Simulation summary

At the r2SCAN level, Co₃ZrV₂ (space group P4/mmm) (remark: doubtful) shows an elastic stiffness constant C44 of 81.47 GPa, a local orbital moment on the most magnetic species of 0.035 Bohr magnetons and a Poisson's ratio (Voigt–Reuss–Hill average) of 0.309. At the PET-OMat-S (machine-learned potential) level, Mo2FeGaN (space group P4/mmm) (on the lattice of Cr2FeGaN) shows an elastic stiffness constant C44 of 150.2 GPa, a Poisson's ratio (Voigt–Reuss–Hill average) of 0.320, a polycrystalline longitudinal sound velocity of 8.077 km/s, an aggregate shear-wave velocity VS of 4.159 km/s and a Debye temperature from elastic wave velocities of 622.7 K. At the PET-OMat-S (machine-learned potential) level, Ni4Au3 (space group I4/mmm) shows an elastic stiffness constant C44 of 63.06 GPa, a Poisson's ratio (Voigt–Reuss–Hill average) of 0.405, a polycrystalline longitudinal sound velocity of 3.819 km/s, an aggregate shear-wave velocity VS of 1.529 km/s and a Debye temperature from elastic wave velocities of 214.8 K. At the MACE-MPA-0 (machine-learned potential) level, HfCdO₃ (space group R3̄) shows an elastic stiffness constant C44 of 26.87 GPa, a Poisson's ratio (Voigt–Reuss–Hill average) of 0.361, a polycrystalline longitudinal sound velocity of 4.771 km/s, an aggregate shear-wave velocity VS of 2.224 km/s and a Debye temperature from elastic wave velocities of 312.9 K. At the PET-OMAD-S (machine-learned potential) level, Al₄Ga₂AsSb₅ (space group P3m1) shows an elastic stiffness constant C44 of 25.55 GPa, a Poisson's ratio (Voigt–Reuss–Hill average) of 0.268, an empirical Vickers hardness estimate of 4.325 GPa, a polycrystalline longitudinal sound velocity of 4.421 km/s, an aggregate shear-wave velocity VS of 2.488 km/s and a Debye temperature from elastic wave velocities of 271.9 K. At the PBEsol level, In₆N₂P₃As (space group P3m1) shows an elastic stiffness constant C44 of 25.42 GPa, a Poisson's ratio (Voigt–Reuss–Hill average) of 0.326, an empirical Vickers hardness estimate of 4.323 GPa, a polycrystalline longitudinal sound velocity of 4.498 km/s, an aggregate shear-wave velocity VS of 2.284 km/s and a Debye temperature from elastic wave velocities of 270.7 K. According to SevenNet-0 (machine-learned potential), U₂SbN₂ (space group P3̄m1) has an elastic stiffness constant C44 of 44.62 GPa, a Poisson's ratio (Voigt–Reuss–Hill average) of 0.318, a polycrystalline longitudinal sound velocity of 3.765 km/s, an aggregate shear-wave velocity VS of 1.944 km/s and a Debye temperature from elastic wave velocities of 242.7 K. At the PBEsol level, AgIn2AsSe2 (space group I-4m2) shows an elastic stiffness constant C44 of 22.55 GPa, a Poisson's ratio (Voigt–Reuss–Hill average) of 0.356, a polycrystalline longitudinal sound velocity of 3.685 km/s, an aggregate shear-wave velocity VS of 1.744 km/s and a Debye temperature from elastic wave velocities of 193.1 K. According to MACE-MPA-0 (machine-learned potential), Ta3Nb5 (space group R32) has an elastic stiffness constant C44 of 47.32 GPa, a Poisson's ratio (Voigt–Reuss–Hill average) of 0.392, a polycrystalline longitudinal sound velocity of 4.641 km/s, an aggregate shear-wave velocity VS of 1.955 km/s and a Debye temperature from elastic wave velocities of 247.9 K. At the MACE-MPA-0 (machine-learned potential) level, YZr2Co2 (space group I4/mmm) shows an elastic stiffness constant C44 of 28.35 GPa, a Poisson's ratio (Voigt–Reuss–Hill average) of 0.365, a polycrystalline longitudinal sound velocity of 4.737 km/s, an aggregate shear-wave velocity VS of 2.185 km/s and a Debye temperature from elastic wave velocities of 271.3 K. According to PET-OMat-S (machine-learned potential), V4Mn5 (space group I4/mmm) has an elastic stiffness constant C44 of 91.20 GPa, a Poisson's ratio (Voigt–Reuss–Hill average) of 0.282, a polycrystalline longitudinal sound velocity of 6.689 km/s, an aggregate shear-wave velocity VS of 3.688 km/s and a Debye temperature from elastic wave velocities of 537.6 K. According to PET-OMAD-S+D3(BJ) (machine-learned potential), LuNa₃Cl₆ (space group R3̄) has an elastic stiffness constant C44 of 13.19 GPa, a Poisson's ratio (Voigt–Reuss–Hill average) of 0.329, a polycrystalline longitudinal sound velocity of 3.459 km/s, an aggregate shear-wave velocity VS of 1.746 km/s and a Debye temperature from elastic wave velocities of 200.9 K. At the PET-OMAD-S (machine-learned potential) level, ZnLiKTe₂ (space group I4̄m2) shows an elastic stiffness constant C44 of 6.34 GPa, a Poisson's ratio (Voigt–Reuss–Hill average) of 0.293, a polycrystalline longitudinal sound velocity of 2.890 km/s, an aggregate shear-wave velocity VS of 1.563 km/s and a Debye temperature from elastic wave velocities of 171.9 K. At the rVV10 level, C₄H₁₂F₂CuN₂₀ (space group P4nc) shows an elastic stiffness constant C44 of 17.53 GPa, a largest single-site spin moment (m_max) of 0.652 Bohr magnetons and a Poisson's ratio (Voigt–Reuss–Hill average) of 0.268. At the PET-MAD-S 1.6 (machine-learned potential) level, Al₂Cu₄Y (space group I4/mmm) shows an elastic stiffness constant C44 of 56.31 GPa, a Poisson's ratio (Voigt–Reuss–Hill average) of 0.266, a polycrystalline longitudinal sound velocity of 5.443 km/s, an aggregate shear-wave velocity VS of 3.072 km/s and a Debye temperature from elastic wave velocities of 414.8 K. Experiment gives unstrained ZrBaO3 (Pm-3m) a Poisson's ratio of 0.31 and a Debye temperature of 544 K (from elastic constants, ultrasonic pulse echo). According to r2SCAN, ZrBaO₃ (space group R3̄) (on the lattice of SrZrO3) has an elastic stiffness constant C44 of 42.44 GPa, a Poisson's ratio (Voigt–Reuss–Hill average) of 0.338, a polycrystalline longitudinal sound velocity of 5.634 km/s, an aggregate shear-wave velocity VS of 2.787 km/s and a Debye temperature from elastic wave velocities of 377.3 K. At the MACE-MPA-0 (machine-learned potential) level, CdPt₂Sc (space group P4/mmm) (on the lattice of ScPt2Zn) shows an elastic stiffness constant C44 of 95.58 GPa and a Poisson's ratio (Voigt–Reuss–Hill average) of 0.385. According to MACE-MPA-0 (machine-learned potential), Sn₈Si₇C (space group R3m) has an elastic stiffness constant C44 of 20.73 GPa, a Poisson's ratio (Voigt–Reuss–Hill average) of 0.342, an empirical Vickers hardness estimate of 3.584 GPa, a polycrystalline longitudinal sound velocity of 4.620 km/s, an aggregate shear-wave velocity VS of 2.263 km/s and a Debye temperature from elastic wave velocities of 255.7 K. At the r2SCAN level, MgZn3Se4 (space group P-43m) shows an elastic stiffness constant C44 of 36.02 GPa, a Poisson's ratio (Voigt–Reuss–Hill average) of 0.313, a polycrystalline longitudinal sound velocity of 4.496 km/s, an aggregate shear-wave velocity VS of 2.345 km/s and a Debye temperature from elastic wave velocities of 272.8 K. At the PET-OMat-S (machine-learned potential) level, InHgPSe (space group R3m) shows an elastic stiffness constant C44 of 19.08 GPa, a Poisson's ratio (Voigt–Reuss–Hill average) of 0.302, a polycrystalline longitudinal sound velocity of 3.522 km/s, an aggregate shear-wave velocity VS of 1.874 km/s and a Debye temperature from elastic wave velocities of 204.4 K. At the Stillinger-Weber (force field) level, Zn₄CdSe₄Te (space group R3m) shows an elastic stiffness constant C44 of 22.73 GPa, a Poisson's ratio (Voigt–Reuss–Hill average) of 0.314, a polycrystalline longitudinal sound velocity of 4.413 km/s, an aggregate shear-wave velocity VS of 2.297 km/s and a Debye temperature from elastic wave velocities of 262.6 K. At the r2SCAN level, Ga₂In₂PSb₃ (space group R3̄m) shows an elastic stiffness constant C44 of 30.34 GPa, a Poisson's ratio (Voigt–Reuss–Hill average) of 0.317, a polycrystalline longitudinal sound velocity of 3.858 km/s, an aggregate shear-wave velocity VS of 1.998 km/s and a Debye temperature from elastic wave velocities of 230.8 K. According to MACE-MPA-0 (machine-learned potential), Cr5Ga2C3 (space group R-3m) has an elastic stiffness constant C44 of 73.23 GPa, a Poisson's ratio (Voigt–Reuss–Hill average) of 0.297, a polycrystalline longitudinal sound velocity of 6.617 km/s, an aggregate shear-wave velocity VS of 3.556 km/s and a Debye temperature from elastic wave velocities of 537.7 K. At the PBEsol level, UKF₆ (space group R3̄) shows an elastic stiffness constant C44 of 4.19 GPa, a largest single-site spin moment (m_max) of 0.839 Bohr magnetons, a Poisson's ratio (Voigt–Reuss–Hill average) of 0.285, a polycrystalline longitudinal sound velocity of 2.005 km/s, an aggregate shear-wave velocity VS of 1.100 km/s and a Debye temperature from elastic wave velocities of 142.4 K. At the PET-OMat-S (machine-learned potential) level, PtCu₂ (space group P3̄m1) shows an elastic stiffness constant C44 of 53.03 GPa, a Poisson's ratio (Voigt–Reuss–Hill average) of 0.324, a polycrystalline longitudinal sound velocity of 4.481 km/s, an aggregate shear-wave velocity VS of 2.286 km/s and a Debye temperature from elastic wave velocities of 321.8 K. At the PET-MAD-S 1.6 (machine-learned potential) level, Au₂AsSe (space group R3̄m) shows an elastic stiffness constant C44 of 40.32 GPa, a Poisson's ratio (Voigt–Reuss–Hill average) of 0.409, a polycrystalline longitudinal sound velocity of 3.266 km/s, an aggregate shear-wave velocity VS of 1.280 km/s and a Debye temperature from elastic wave velocities of 159.1 K. At the PET-MAD-S 1.6+D3(BJ) (machine-learned potential) level, Ga7NP6 (space group I-4m2) shows an elastic stiffness constant C44 of 72.40 GPa, a Poisson's ratio (Voigt–Reuss–Hill average) of 0.247, an empirical Vickers hardness estimate of 8.515 GPa, a polycrystalline longitudinal sound velocity of 6.165 km/s, an aggregate shear-wave velocity VS of 3.573 km/s and a Debye temperature from elastic wave velocities of 446.6 K. According to MACE-MPA-0 (machine-learned potential), Ca4CoSe5 (space group R-3m) has an elastic stiffness constant C44 of 38.73 GPa, a Poisson's ratio (Voigt–Reuss–Hill average) of 0.220, a polycrystalline longitudinal sound velocity of 4.635 km/s, an aggregate shear-wave velocity VS of 2.776 km/s and a Debye temperature from elastic wave velocities of 315.8 K. At the PET-OMat-S+D3(BJ) (machine-learned potential) level, In₂Mg₂Se₃Te₂ (space group P3̄m1) shows an elastic stiffness constant C44 of 18.54 GPa and a Poisson's ratio (Voigt–Reuss–Hill average) of 0.284. At the MACE-MPA-0 (machine-learned potential) level, RhBaO₆I (space group P312) shows an elastic stiffness constant C44 of 28.46 GPa, a Poisson's ratio (Voigt–Reuss–Hill average) of 0.312, a polycrystalline longitudinal sound velocity of 4.768 km/s, an aggregate shear-wave velocity VS of 2.490 km/s and a Debye temperature from elastic wave velocities of 329.5 K. At the PET-OMat-S (machine-learned potential) level, Y6MoO12 (space group R-3) shows an elastic stiffness constant C44 of 72.14 GPa, a Poisson's ratio (Voigt–Reuss–Hill average) of 0.296, a polycrystalline longitudinal sound velocity of 6.573 km/s, an aggregate shear-wave velocity VS of 3.541 km/s and a Debye temperature from elastic wave velocities of 491.6 K. At the PET-OMat-S (machine-learned potential) level, BaRu3Ni2 (space group P6/mmm) shows an elastic stiffness constant C44 of 57.27 GPa and a Poisson's ratio (Voigt–Reuss–Hill average) of 0.373.